| Compound | Symmetry | Case | measured | Functional | Remark | Result |
|---|---|---|---|---|---|---|
| MoNa3O4 | I-42m | - | - | DFT-r2SCAN | - | largest single-site spin moment (m_max) 0.665 Bohr magnetons |
| Ge6Pb2O | P-3m1 | - | - | DFT-r2SCAN | doubtful: it includes the strain energy of another functional's geometry | formation energy from the elements 0.25 eV per atom |
| AgPd7 | Fm-3m | - | - | DFT-PBEsol | - | incompressibility 191 GPa |
| Mg6Zn3HgS2Te8 | Cm | - | - | DFT-PBEsol | - | cell volume per atom 29.7 A^3/atom |
| Pt3Ti2ZrSi3 | P3m1 | ε_biax = +2% in the (0001) plane, all other strains zero | - | PET-OMat-S+D3(BJ) (machine-learned potential) | - | elastic strain energy 16.47 meV/atom; direction-averaged in-plane stress σip (positive for tension) 7.263 GPa |
| GaPdIrFe | F-43m | - | - | HSE12s | doubtful | net spin moment 1.10 μ_B/atom |
| Pt5Pd2Fe | I4/mmm | P = 1.5 GPa | - | DFT (LDA) | - | cell volume per atom 14.1 A^3/atom |
| WMn3O6 | R-3 | -0.5% strain applied along the [11-20] axis | - | Hartree-Fock | not the ground state | net spin moment 1.50 μ_B/atom |
| GaNiPt4 | Cmmm | antiferromagnetic order between adjacent (001) planes | - | DFT-PBEsol | - | cell volume per atom 14.0 A^3/atom |
| TiW2Ge2 | P4/mbm | - | - | PET-MAD-S 1.6 (machine-learned potential) | - | formation energy from the elements 0.07 eV per atom |
| Al3ScC3 | P63/mmc | - | volume = 11.68 Å³/atom (diffraction) | DFT-r2SCAN | - | cell volume per atom 11.6 A^3/atom |
| WTa2N3 | P3 | (0001) plane strained biaxially by -3% | - | DFT-PBEsol | - | cell volume per atom 10.7 A^3/atom |
| InSc2S | R-3m | +3% strain applied along the [1-100] axis | - | DFT (LDA) | - | cell volume per atom 19.8 A^3/atom |
| Nb4Ni3PtSi8 | I-42m | - | - | DFT-PBEsol | - | DOS near EF (about ±0.4 eV) 0.549 states/eV per atom |
| Sr4PSbICl | P1 | - | - | SevenNet-l3i5+D3(BJ) (machine-learned potential) | - | cell volume per atom 34.0 A^3/atom |
| Zr2SrBaO6 | Imm2 | +2% axial strain along [100] at fixed cross-section | - | rSCAN | - | elastic strain energy 4.587 meV/atom; axial stress under uniaxial loading (tensile positive) 5.436 GPa |